Calculated properties

AFQMC predicts that NaCl-type barium oxide (at 2 GPa) has a B0 of 83 GPa. Measurements on BaO (halite, Fm-3m) at ambient pressure find a bulk modulus of 66.2 GPa (isothermal).
PBEsol+D3(BJ) gives MgGeAs2 (I-42d) a mean atomic volume of 24.3 Å³/atom.
BLYP predicts that BaZnCu (P-6m2) has a mean atomic volume of 27.1 Å³/atom.
PBEsol predicts that MgAg2SiSe4 (I-4) has a softest optical mode frequency at q = 0 (negative if unstable) of 19.06 cm^-1.
PBEsol gives AuAsO4 (I-4, No. 82) a C33 of 54.51 GPa, a C44 of 27.10 GPa, a Poisson's ratio from the Hill-averaged bulk and shear moduli of 0.241, an aggregate compressional wave velocity VP of 3.722 km/s, a polycrystalline shear wave velocity of 2.174 km/s and a Debye temperature from elastic constants of 300.1 K.
LDA gives Au7Ga (Fm-3m, No. 225) a DOS within ~0.2 eV of EF of 0.326 states/eV per atom.
LDA gives HfSi2C3 (Pmm2, No. 25) (remark: doubtful: it includes the strain energy of another functional's geometry) an E_f of -0.03 eV/atom.
LDA (VWN) gives InGeTe2 (R-3m, No. 166) a computed band gap of 0.00 eV.
r2SCAN gives CaMgRh2N2 (Fmmm) (remark: without LO-TO splitting) a highest phonon wavenumber at q = 0 (without LO–TO splitting) of 876 cm^-1.
LDA gives Sr6SnPbNF (F-43m, No. 216) an E_f of -1.32 eV/atom.
PBEsol gives KScSe2 (R-3m, No. 166) (remark: without LO-TO splitting) a highest phonon wavenumber at q = 0 (without LO–TO splitting) of 275 cm^-1.
HSE12s predicts that CaY2AlO (P4/mmm) has a DOS within ~0.2 eV of EF of 0.352 states/eV per atom, an isotropic shear modulus μ (Hill approximation) of 58.06 GPa, a VRH-averaged elastic modulus E of 139.7 GPa, a C11 of 155.4 GPa, a C12 of 53.06 GPa and a C13 of 39.03 GPa.
r2SCAN predicts that CaZn2 (Imma) has an electron-phonon coupling parameter of 0.376 and an electronic mean free path ℓ at room temperature of 7.742 nm.
HSE06 gives PbSi4C (Imm2, No. 44) a computed band gap of 0.00 eV.
vdW-DF-C09 predicts that NaCl-type indium phosphide (-0.5% biaxial strain in the (110) plane) has a DOS within ~0.2 eV of EF of 0.554 states/eV per atom, a Fermi-surface average of vF of 7.403 10⁵ m/s, a strain energy Es of 0.496 meV/atom and a ⟨σ∥⟩ (tension positive) of -0.784 GPa.
AM05 gives Cs3SeO4H (P-43m, No. 215) a softest optical mode frequency at q = 0 (negative if unstable) of 30.00 cm^-1, an average ε∞ of 2.689, an orientationally averaged refractive index in the long-wavelength limit of 1.640 and an optical anisotropy Δn (ne − no) of 0.000.
r²SCAN+D3(BJ) predicts that ordered Ge0.5Si0.5C (P-6m2, No. 187) has a cell length a of 3.147 Å, a lattice constant c of 6.991 Å, a ρ of 3.455 g/cc, an average nearest-neighbor distance of 1.817 Å, a shortest bond length from Ge to its first coordination sphere of 1.817 Å and a distance from Ge to its farthest first-shell neighbor of 1.817 Å.
SOGGA predicts that NbNi2 (Immm, No. 71) has an E_f of -0.26 eV/atom.
PBEsol gives Zn6S3Te2Se (C2, No. 5) a B0 of 64 GPa.
r2SCAN gives CdWN2 (P6_3/mmc, No. 194) a DOS within ~0.2 eV of EF of 0.114 states/eV per atom.
r2SCAN predicts that Bi2Ge2O7 (C2/m, No. 12) has an E_f of -1.58 eV/atom.
vdW-DF3-opt2 gives ordered Ba0.25Sr0.75Mg (Im-3m, No. 229) a mean atomic volume of 36.6 Å³/atom.
PBEsol gives Heusler TiFe2Sn (Fm-3m) a mean atomic volume of 13.2 Å³/atom. As measured, it has a volume of 13.96 Å³/atom (diffraction).
rSCAN predicts that Zr3C (R-3c) has an E_f of -0.49 eV/atom.
PET-OMat-S (machine-learned potential) gives yttrium platinum borocarbide (YPt2B2C) (I4/mmm, No. 139) an E_f of -0.66 eV/atom.
r²SCAN+SOC gives Nb5Mo3 (Pmm2, No. 25) a mean atomic volume of 17.0 Å³/atom.
WC gives Ba2NiAgN (P4/mmm, No. 123) a DOS within ~0.2 eV of EF of 0.494 states/eV per atom.
PBE0+SOC predicts that Ga2Se2S (Cm, No. 8) (-4.5% biaxial strain in the (100) plane, other dimensions held) has a computed minimum vertical band gap of 2.724 eV.
r2SCAN gives Hf10PbSi (C2/m) a mean atomic volume of 21.4 Å³/atom.
PBEsol gives Ba2LaTaO6 (I4/m, No. 87) a mean atomic volume of 15.8 Å³/atom.
SevenNet-0 (machine-learned potential) predicts that HfGeSe4 (I41/a) (+2.4% uniaxial strain along [100]) (remark: without LO-TO splitting) has a highest phonon wavenumber at q = 0 (without LO–TO splitting) of 203 cm^-1.
r2SCAN predicts that WAu3 (P63/mmc) has a softest optical mode frequency at q = 0 (negative if unstable) of -42.00 cm^-1.